Calculated properties

When XA-type Fe₂CoSi is calculated with revPBE, the spin magnetic moment of Fe is 2.67 Bohr magnetons and the spin magnetic moment of Co is 1.07 Bohr magnetons. In experiments on HfSi (Pnma), the formation enthalpy is -34 kcal/mol (298 K, listed as formation energy). When FeB-type HfSi is calculated with revPBE, the enthalpy of formation is -0.79 eV atom⁻¹. We ran rev-vdW-DF2 on Eu1 Ge1 Li2 S4 in I4̄2m, no. 121 and found that its net spin moment is 0.87 μB per atom. When L12 LuPt₃ in Pm3̄m, no. 221 is calculated with r2SCAN+rVV10, the net spin moment is 0.00 μB per atom. When In2 O16 Rb2 Te6 in P1̄, no. 2 is calculated with r2SCAN+rVV10, the enthalpy of formation is -1.44 eV atom⁻¹. When Cl3 Sc1 (R-3) is measured, a = 6.378, c = 17.79 Å (293 K, diffraction). We ran r2SCAN+D4 on Cl3 Sc1 in R3̄, no. 148 and found that its unit-cell parameter a is 6.372 Å and its c-axis length is 17.803 Å. When CdF2 (Fm-3m) is measured, the bulk modulus is 105.4 GPa (fluorite, 295 K, adiabatic, ultrasonic pulse). When cubic CdF₂ is calculated with revPBE, the bulk modulus is 82 GPa. Measurements on CaF2 (Fm-3m) find a shear modulus of 42 GPa (cubic, 293 K, polycrystal average from single-crystal data), a Young's modulus of 111 GPa (polycrystal), a Poisson's ratio of 0.29 (fluorite), a C11 of 164.94 GPa (fluorite, single crystal, 295.5 K, adiabatic) and a C12 of 46.75 GPa. When α-CaF₂ is calculated with vdW-DF3-opt2, the shear modulus (isotropic average) is 42.0 GPa, the isotropic modulus of elasticity E is 108 GPa, the ν (polycrystalline) is 0.289, the elastic constant C11 is 166 GPa, the elastic constant C12 is 45.7 GPa and the elastic constant C13 is 45.7 GPa. When half-Heusler HfPtSn is calculated with OFR2, the computed band gap is 0.97 eV. In experiments on Bi2 Ca1 (Cmcm), the Debye temperature is 157 K (orthorhombic ZrSi2 type, single crystal, calorimetric, low-temperature specific heat in 500 Oe). We ran optB86b-vdW on Bi2 Ca1 in Cmcm, no. 63 and found that its P-wave velocity is 2.88 km/s, its transverse sound velocity is 1.56 km/s and its θD is 164 K. In experiments on PdTe2 (P-3m1), the formation enthalpy is -75.75 kJ/mol (298.15 K, solution calorimetry). When PdTe2 in P-3m1 is calculated with vdW-DF2, the enthalpy of formation is -0.24 eV atom⁻¹. Experiment gives TlInSe2 (I4/mcm) a band gap of 1.21 eV (single crystal, indirect). When tetragonal TlInSe2 in I4/mcm is calculated with optB88-vdW, the computed band gap is 0.71 eV. Measurements on Cs2 Hg1 Se8 Sn3 (P212121) find a band gap of 1.96 eV (orthorhombic). We ran G0W0 and the Wannier-Mott model, for the lowest exciton, which may be dark or indirect on Cs2 Hg1 Se8 Sn3 in P2₁2₁2₁, no. 19 (structure relaxed with r2SCAN+rVV10) (remark: with the binding by the Wannier–Mott model) and found that its computed optical gap E_opt is 2.19 eV. In experiments on TiO2 (P42/mnm), the shear modulus is 111.6 GPa (Hill average of measured elastic constants), the Young's modulus is 282 GPa (rutile, polycrystal, 298 K), the Poisson's ratio is 0.28 (rutile), the C11 is 266 GPa (rutile, single crystal), the C12 is 176 GPa (rutile, single crystal, 293 K) and the C13 is 149 GPa (rutile, single crystal, 293 K). We ran r2SCANh on rutile (TiO₂) and found that its shear modulus (isotropic average) is 125 GPa, its isotropic modulus of elasticity E is 321 GPa, its ν (polycrystalline) is 0.281, its elastic constant C11 is 304 GPa, its elastic constant C12 is 205 GPa and its elastic constant C13 is 172 GPa. We ran PBE on tetragonal Nb₅Ge₃ and found that its enthalpy of formation is -0.49 eV atom⁻¹. In the lab, B3 Cs1 O5 (P212121) shows an optical gap of 7.42 eV (absorption edge). When B3 Cs1 O5 in P2₁2₁2₁, no. 19 (based on the r2SCAN crystal structure) is calculated with DD-RSH-CAM with spin-orbit coupling, the computed band gap is 10.03 eV. We ran LAK on LaTi2Al20 in Fd-3m and found that its net spin moment is 0.00 μB per atom. Experimentally, CaMoO4 (I41/a) has a shear modulus of 39.84 GPa (293 K, Hill average from single-crystal elastic constants), a Young's modulus of 103 GPa, a Poisson's ratio of 0.29, a C11 of 144 GPa (powellite, single crystal, 298 K), a C12 of 68.61 GPa (single crystal) and a C13 of 44.8 GPa (single crystal, 293 K). When scheelite-type CaMoO₄ in I4₁/a, no. 88 is calculated with PBE+D3, the shear modulus (isotropic average) is 37.7 GPa, the isotropic modulus of elasticity E is 97.6 GPa, the ν (polycrystalline) is 0.294, the elastic constant C11 is 141 GPa, the elastic constant C12 is 59.7 GPa and the elastic constant C13 is 48.1 GPa. In the lab, Cs1 O8 Te3 Y1 (R-3) shows a volume of 17.48 Å³/atom (298 K, diffraction). When Cs1 O8 Te3 Y1 in R3̄, no. 148 is calculated with RPBE, the cell volume per atom is 19.3 Å^3/atom. When CsBr (Pm-3m) is measured, the zone-centre TO phonon is 73.8 cm⁻¹. When B2 CsBr is calculated with rVV10, the zone-centre transverse optical phonon frequency is 77.3 cm-1. As measured, Tl (P63/mmc) has a shear modulus of 2.8 GPa (hexagonal), a Young's modulus of 7.85 GPa (hcp), a Poisson's ratio of 0.45 (polycrystal, 295 K), a C11 of 41.9 GPa (hexagonal, single crystal, 298 K), a C12 of 36.6 GPa (α-Tl, hcp) and a C13 of 29 GPa (single crystal, 300 K, ultrasonic pulse-echo). When Tl in P63/mmc is calculated with RPBE, the shear modulus (isotropic average) is 5.06 GPa, the isotropic modulus of elasticity E is 14.0 GPa, the ν (polycrystalline) is 0.385, the elastic constant C11 is 24.6 GPa, the elastic constant C12 is 18.0 GPa and the elastic constant C13 is 15.7 GPa. Measurements on Ba3MgSb2O9 (P63/mmc) find a = 5.844, c = 14.409 Å (diffraction). We ran PBEsol on Ba3MgSb2O9 in P63/mmc and found that its unit-cell parameter a is 5.828 Å and its c-axis length is 14.439 Å. Experiment gives PbTe (Fm-3m) a shear modulus of 22.6 GPa, a Young's modulus of 58 GPa, a Poisson's ratio of 0.26, a C11 of 107.5 GPa (single crystal) and a C12 of 7.64 GPa (altaite, 298 K). When altaite (PbTe) is calculated with r2SCAN+D4, the shear modulus (isotropic average) is 26.9 GPa, the isotropic modulus of elasticity E is 65.9 GPa, the ν (polycrystalline) is 0.224, the elastic constant C11 is 116 GPa, the elastic constant C12 is 1.7 GPa and the elastic constant C13 is 1.7 GPa. We ran r2SCAN+rVV10 on GdNi in Cmcm and found that its cohesive energy per atom is 4.91 eV atom⁻¹. When B2 Co3 Y1 (P6/mmm) is measured, the volume is 11.11 Å³/atom (diffraction). When B2 Co3 Y1 in P6/mmm, no. 191 is calculated with r2SCANh, the cell volume per atom is 10.8 Å^3/atom. When L21 Ru₂MnSi is calculated with revTPSS (remark: in its own antiferromagnetic order), the net spin moment is 0.00 μB per atom. In experiments on Mn3O4 (I41/amd), the formation enthalpy is -1387 kJ/mol (298 K). We ran PBE+D3 on hausmannite (Mn₃O₄) (remark: D3 may have made this false) and found that its enthalpy of formation is -1.66 eV atom⁻¹. When TiBr2 in P-3m1 is calculated with LAK, the spin magnetic moment of Ti is 1.59 Bohr magnetons. When gillespite I (BaFeSi₄O₁₀) is calculated with r²SCAN, the shear modulus (isotropic average) is 28.8 GPa, the isotropic modulus of elasticity E is 78.1 GPa, the ν (polycrystalline) is 0.356, the elastic constant C11 is 168 GPa, the elastic constant C12 is 97.4 GPa and the elastic constant C13 is 61.0 GPa. In the lab, Cu2ZnSiS4 (Pmn21) shows a smallest direct gap of 3.39 eV (wurtz-stannite, single crystal, E perpendicular to c, extrapolated to 0 K, piezoreflectance). When Cu2ZnSiS4 in Pmn21 (on the r2SCAN structure) is calculated with r2SCAN0, the computed min. direct gap is 3.63 eV. In experiments on Mg0.75Cd0.25 (P63/mmc), a = 6.273, c = 5.08 Å (hexagonal). We ran revTPSS on Ni3Sn-type Mg₀.₇₅Cd₀.₂₅ and found that its unit-cell parameter a is 6.246 Å and its c-axis length is 5.050 Å. In experiments on ZrCl2 (phase not stated), the formation enthalpy is -502 kJ/mol (298.15 K). When 3R-ZrCl₂ in R3m, no. 160 is calculated with rev-vdW-DF2, the enthalpy of formation is -1.88 eV atom⁻¹.